Simulation summary

| crystal | symmetry | case | method | V/N [Å3/atom] | experiment |
|---|---|---|---|---|---|
| CsC2O2 | C2/m | +2.4% uniaxial strain along [010] | DFT-PBEsol | 18.8 | - |
| baddeleyite-type TaNO | - | - | PET-MAD-S 1.6 (machine-learned potential) | 10.7 | volume = 10.76 Å³/atom (diffraction) |
| NaTl3Br4 | Cmmm | - | DFT (LDA) | 31.8 | - |
| Al2S3 | I41md | - | DFT-r2SCAN | 23.9 | - |
| MgLaPd2Al | I-4m2 | - | TM | 20.2 | - |
| CuAu3 | No. 123 | - | DFT-PBEsol | 15.6 | CuAu3 (Pm-3m): volume = 15.58 Å³/atom (diffraction) |
| Y2Mg | No. 123 | - | PET-MAD-S 1.6 (machine-learned potential) | 29.8 | - |
| Nb3AgO8 | No. 15 | - | MACE-MPA-0 (machine-learned potential) | 13.1 | Nb3AgO8 (Ibam): volume = 11.16 Å³/atom (diffraction) |